DFT results

## cubic AgRu$_2$Ti (space group Fm$\bar{3}$m, No. 225)
SevenNet-l3i5 (machine-learned potential) results
single-crystal elastic constant C11: 189.5 GPa
single-crystal elastic constant C12: 148.4 GPa
single-crystal elastic constant C44: -220.9 GPa

## Pb2SeTe (space group P3m1)
r2SCAN meta-GGA results
remark: without LO-TO splitting
highest Γ-point phonon frequency: 117 cm^-1

## tetragonal SnCdO$_2$ (space group P4mm, No. 99), at the lattice parameters of MgSnO$_2$
r2SCAN+D3(BJ) results
average electron effective mass: 0.33 m0

## orthorhombic ordered Ba$_{0.5}$Ca$_{0.5}$RuO$_3$ (space group Amm2, No. 38)
SevenNet-0 (machine-learned potential) results
remark: without LO-TO splitting
highest Γ-point phonon frequency: 594 cm^-1

## open-framework elemental silicon (Si24) (space group Cmcm, No. 63)
Tersoff (force field) results
remark: without LO-TO splitting
highest Γ-point phonon frequency: 558 cm^-1
experiment: Si (Fd-3m): highest zone-centre phonon = 520.9 cm⁻¹ (Raman)

## orthorhombic NiSO$_4$ (nickel sulphate) (space group Cmcm, No. 63)
DFT (PBEsol) results
remark: doubtful
theoretical bandgap: 0.7 eV

## monoclinic ordered W$_{0.5}$Mo$_{0.5}$SeTe (space group Pm, No. 6)
DFT (PBE) results
remark: doubtful: it includes the strain energy of another functional's geometry
formation enthalpy: -0.3 eV atom⁻¹

## Ga7P6As (space group R3m)
DFT-LDA results
v$_t$ (polycrystal): 3.517 km/s
θ$_D$ from elastic constants: 427.4 K

## Hf4ZrN5 (space group R-3m)
DFT (PBEsol) results
a-axis lattice constant: 3.184 Å
c-axis lattice parameter: 39.02 Å
volumetric mass density: 12.73 g/cm³
mean NN distance: 2.241 Å
smallest first-neighbour distance of hafnium: 2.220 Å
d$_{max}$ from Hf to its first coordination shell: 2.254 Å

## orthorhombic ordered Hf$_{0.25}$Zr$_{0.75}$O$_2$ (space group Amm2, No. 38), uniaxial strain ∥ [100]: +0.5%
DFT (PBE) results
average electron effective mass: 0.83 m0

## orthorhombic BAl$_3$As$_4$ (space group Amm2, No. 38), Imm2 ordering
HSE06@PBE results
theoretical bandgap: 1.2 eV

## rhombohedral GeSc$_2$Se$_2$Te$_2$ (space group R3m, No. 160), under an applied pressure of 1 GPa
PBE+D3(BJ) results
a-axis lattice constant: 3.717 Å
c-axis lattice parameter: 45.19 Å
volumetric mass density: 5.304 g/cm³
mean NN distance: 2.674 Å
smallest first-neighbour distance of germanium: 2.592 Å
d$_{max}$ from Ge to its first coordination shell: 2.831 Å

## hexagonal AlHf$_6$SiC$_4$ (space group P$\bar{6}$m2, No. 187)
PET-MAD-S 1.6 (machine-learned potential) results
remark: without LO-TO splitting
highest Γ-point phonon frequency: 611 cm^-1

## AgAu2 (space group Immm), -3% biaxial strain in the (001) plane
DFT (PBE) results
near-Fermi-level density of states (DOS, window half-width ≈ 0.2 eV): 0.277 states/eV per atom
mean magnitude of the group velocity on the Fermi surface: 11.85 10⁵ m/s

## trigonal MnOs$_2$Ba$_3$O$_9$ (space group P3m1, No. 156)
PBE+U results
formation enthalpy: -2.4 eV atom⁻¹

## orthorhombic GaAlAsBi (space group I2$_1$2$_1$2$_1$, No. 24), biaxial ε$_∥$ = +1%, (001) plane
PBE0 results
remark: doubtful: the gap is so narrow that the bands may be crossed or inverted
theoretical min. direct gap: 0.123 eV

## rhombohedral IrRu (space group R$\bar{3}$m, No. 166)
DFT (PBE) results
near-Fermi-level density of states (DOS, window half-width ≈ 0.2 eV): 0.895 states/eV per atom
mean magnitude of the group velocity on the Fermi surface: 7.166 10⁵ m/s

## rhombohedral ordered PbS$_{0.5}$Se$_{0.5}$ (space group R$\bar{3}$m, No. 166)
DFT (PBEsol) results
average volume per atom: 27 Å3/atom

## monoclinic GeSi$_5$C$_5$Sn (space group Cm, No. 8)
r2SCAN meta-GGA results
theoretical min. direct gap: 0.413 eV

## monoclinic Si$_2$CGe (space group Cm, No. 8), uniaxial strain ∥ [100]: +3%
DFT (PBE) results
near-Fermi-level density of states (DOS, window half-width ≈ 0.4 eV): 0.199 states/eV per atom
strain energy E$_s$: 7.151 meV atom⁻¹
applied uniaxial stress (σ > 0 for tension): 5.161 GPa

## SnSi3C2Ge2 (space group P3m1)
GFN1-xTB (tight binding) results
near-Fermi-level density of states (DOS, window half-width ≈ 0.2 eV): 0.271 states/eV per atom

## 8H-carborundum, biaxial ε$_∥$ = +3%, (10$\bar{1}$0) plane
GFN1-xTB (tight binding) results
average volume per atom: 12 Å3/atom
experiment: unstrained SiC (8-layer polytype, P63mc): volume = 10.34 Å³/atom (diffraction)

## monoclinic ordered Ge$_{0.125}$Si$_{0.875}$ (space group Pm, No. 6), uniaxial strain ∥ [001]: -2.4%
Tersoff (force field) results
remark: without LO-TO splitting
highest Γ-point phonon frequency: 543 cm^-1

## MgCdSeTe (space group Pmm2)
PET-OMat-S (machine-learned potential) results
average volume per atom: 32 Å3/atom